First-principles data

Fe2Co in P-3m1 (+2.4% biaxial strain in the (0001) plane) was studied in GGA-PBEsol, where its a-axis length equals 4.049 Å, its cell length c equals 2.403 Å, its density ρ equals 8.305 g cm⁻³, its ⟨d_NN⟩ equals 2.403 Å, its d_min(Co–first shell) equals 2.403 Å and its longest Co–neighbour distance in the first coordination sphere equals 2.466 Å. Al2Rh3Pt3 in Pmmm, #47 was studied in r2SCAN meta-GGA, where its a-axis length equals 3.799 Å, its unit cell dimension b equals 3.842 Å, its cell length c equals 7.778 Å, its density ρ equals 13.87 g cm⁻³ and its ⟨d_NN⟩ equals 2.699 Å. Within GGA-PBEsol, HgSiSe in P3m1, #156 (at 1 gigapascals) is found to have an a-axis length of 3.665 Å, a cell length c of 5.439 Å, a density ρ of 8.076 g cm⁻³, a ⟨d_NN⟩ of 2.622 Å, a d_min(Se–first shell) of 2.541 Å and a longest Se–neighbour distance in the first coordination sphere of 2.541 Å. In experiments on CdErCsTe3 (Cmcm), a = 4.463, b = 16.812, c = 11.706 Å (293 K, diffraction, on the paper's own axes). In experiments on unstrained CdErCsTe3 (orthorhombic, Cmcm), the density is 6.016 g/cm³ (calculated from X-ray cell). CdErCsTe3 in Cmcm, #63 (+0.75% strain applied along the [001] axis) was studied in GGA-PBEsol, where its a-axis length equals 4.394 Å, its unit cell dimension b equals 16.93 Å, its cell length c equals 11.66 Å, its density ρ equals 6.089 g cm⁻³, its ⟨d_NN⟩ equals 3.011 Å and its d_min(Cd–first shell) equals 2.779 Å. PdZr6Se2 in P-62m, #189 (at 10 gigapascals) was studied in r2SCAN meta-GGA, where its a-axis length equals 7.359 Å, its cell length c equals 3.608 Å, its density ρ equals 7.967 g cm⁻³, its ⟨d_NN⟩ equals 2.731 Å, its d_min(Pd–first shell) equals 2.619 Å and its longest Pd–neighbour distance in the first coordination sphere equals 2.619 Å. Nb8Au in I4/mmm was studied in r2SCAN meta-GGA, where its a-axis length equals 9.739 Å, its cell length c equals 3.403 Å, its density ρ equals 9.676 g cm⁻³ and its ⟨d_NN⟩ equals 2.834 Å. Experimentally, Cd2BaLi2Ge2 (R-3m) has a = 4.593, c = 26.119 Å (single crystal, 200 K, single-crystal X-ray diffraction). Within GGA-PBEsol, Cd2BaLi2Ge2 in R-3m, #166 is found to have an a-axis length of 4.551 Å, a cell length c of 25.81 Å, a density ρ of 5.608 g cm⁻³, a ⟨d_NN⟩ of 2.804 Å, a d_min(Cd–first shell) of 2.688 Å and a longest Cd–neighbour distance in the first coordination sphere of 2.799 Å. Within r2SCAN meta-GGA, Ca2PtAu in Amm2 (+1.2% uniaxial strain along [100]) is found to have an a-axis length of 4.531 Å, a unit cell dimension b of 3.935 Å, a cell length c of 10.74 Å, a density ρ of 8.191 g cm⁻³, a ⟨d_NN⟩ of 2.922 Å and a d_min(Ca–first shell) of 3.013 Å. SbP in C2/m (at 2 GPa) was studied in r2SCAN meta-GGA, where its a-axis length equals 11.48 Å, its unit cell dimension b equals 3.164 Å, its cell length c equals 6.036 Å, its density ρ equals 4.846 g cm⁻³, its ⟨d_NN⟩ equals 2.378 Å and its d_min(P–first shell) equals 2.193 Å. Within r2SCAN meta-GGA, Al8Ru2Ni3Rh3 in P4/mmm, #123 (50% unlike-species pairs, P4/mmm ordering) is found to have an a-axis length of 4.138 Å, a cell length c of 11.87 Å, a density ρ of 7.375 g cm⁻³ and a ⟨d_NN⟩ of 2.540 Å. CuPd2CaSrGe3 in P1, #1 was studied in r2SCAN meta-GGA, where its a-axis length equals 6.128 Å, its unit cell dimension b equals 6.133 Å, its cell length c equals 8.857 Å, its density ρ equals 6.406 g cm⁻³, its ⟨d_NN⟩ equals 2.633 Å and its d_min(Cu–first shell) equals 2.387 Å. ordered Ga0.5Al0.5P0.5As0.5 in Pmm2, #25 ((100)-plane biaxial strain: +2.25%) was studied in GGA-PBEsol, where its a-axis length equals 3.885 Å, its unit cell dimension b equals 4.023 Å, its cell length c equals 5.681 Å, its density ρ equals 3.789 g cm⁻³, its ⟨d_NN⟩ equals 2.414 Å and its d_min(Ga–first shell) equals 2.392 Å. Within HSE06 hybrid DFT, In5Ga3P4As4 in Cm (+1.5% biaxial strain in the (010) plane) is found to have an a-axis length of 13.79 Å, a unit cell dimension b of 8.141 Å, a cell length c of 10.02 Å, a density ρ of 4.911 g cm⁻³, a ⟨d_NN⟩ of 2.490 Å and a d_min(Ga–first shell) of 2.404 Å. Within GGA-PBEsol, Mn2Fe3Co2Pt in C2/m (+1.2% uniaxial strain along [001]) is found to have an a-axis length of 8.178 Å, a unit cell dimension b of 5.721 Å, a cell length c of 5.838 Å, a density ρ of 10.22 g cm⁻³, a ⟨d_NN⟩ of 2.495 Å and a d_min(Mn–first shell) of 2.495 Å. In experiments on Xe (Fm-3m), a = 6.24 Å (fcc). In experiments on Xe (fcc, Fm-3m), the density is 3.78 g/cm³. xenon in Fm-3m, #225 was studied in HSE06+D3, where its a-axis length equals 6.614 Å, its density ρ equals 3.014 g cm⁻³, its ⟨d_NN⟩ equals 4.677 Å and its shortest interatomic distance involving Xe equals 4.677 Å. Within r2SCAN meta-GGA, AlSnIr2Fe2Ti2 in P-4m2, #115 (-2% strain applied along the [110] axis) is found to have an a-axis length of 4.205 Å, a cell length c of 6.344 Å, a density ρ of 10.92 g cm⁻³, a ⟨d_NN⟩ of 2.610 Å, a d_min(Fe–first shell) of 2.600 Å and a longest Fe–neighbour distance in the first coordination sphere of 3.312 Å. Within HSE06+D3, Si2H2Cl4 in P21/c, #14 (at 4 gigapascals) is found to have an a-axis length of 6.706 Å, a unit cell dimension b of 5.956 Å, a cell length c of 7.801 Å, a density ρ of 2.216 g cm⁻³, a ⟨d_NN⟩ of 1.747 Å and a d_min(Si–first shell) of 1.463 Å. Ba4Co4SiGe3 in I4mm (-0.5% biaxial strain in the (001) plane) was studied in r2SCAN meta-GGA, where its a-axis length equals 5.622 Å, its cell length c equals 20.35 Å, its density ρ equals 5.325 g cm⁻³, its ⟨d_NN⟩ equals 2.615 Å, its d_min(Ge–first shell) equals 2.323 Å and its longest Ge–neighbour distance in the first coordination sphere equals 2.323 Å. Pb4MgSSe4 in I4/m, #87 was studied in r2SCAN meta-GGA, where its a-axis length equals 9.468 Å, its cell length c equals 6.095 Å, its density ρ equals 7.300 g cm⁻³ and its ⟨d_NN⟩ equals 2.824 Å. NbLaBa2O6 in C2/m, #12 was studied in r2SCAN meta-GGA, where its a-axis length equals 10.53 Å, its unit cell dimension b equals 6.089 Å, its cell length c equals 6.168 Å, its density ρ equals 6.191 g cm⁻³, its ⟨d_NN⟩ equals 2.181 Å and its cell angle beta (conventional cell) equals 125.1 deg. BaGeTeO6 in P-6c2, #188 was studied in r2SCAN meta-GGA, where its a-axis length equals 5.110 Å, its cell length c equals 11.65 Å, its density ρ equals 5.466 g cm⁻³ and its ⟨d_NN⟩ equals 1.999 Å. Within GGA-PBEsol, Al3P2As in P3m1, #156 (at 4 gigapascals) is found to have an a-axis length of 3.859 Å, a cell length c of 9.455 Å, a density ρ of 2.966 g cm⁻³, a ⟨d_NN⟩ of 2.348 Å, a d_min(Al–first shell) of 2.335 Å and a longest Al–neighbour distance in the first coordination sphere of 2.416 Å. Experiment gives HgS (cinnabar, P3121) at ambient pressure a = 4.14, c = 9.49 Å and a density of 8.2 g/cm³ (calculated from X-ray cell). cinnabar (mercury sulfide) (at 1.5 gigapascals) was studied in HSE06+D3, where its a-axis length equals 4.144 Å, its cell length c equals 9.448 Å, its density ρ equals 8.248 g cm⁻³, its ⟨d_NN⟩ equals 2.380 Å, its d_min(S–first shell) equals 2.380 Å and its longest S–neighbour distance in the first coordination sphere equals 2.380 Å. ordered SnSe0.6Te0.4 in C2/m, #12 (at 1.5 gigapascals) was studied in r2SCAN meta-GGA, where its a-axis length equals 14.33 Å, its unit cell dimension b equals 4.321 Å, its cell length c equals 10.51 Å, its density ρ equals 6.357 g cm⁻³, its ⟨d_NN⟩ equals 3.001 Å and its ⟨d_NN⟩ (Sn site, 6-fold coordination) equals 3.053 Å.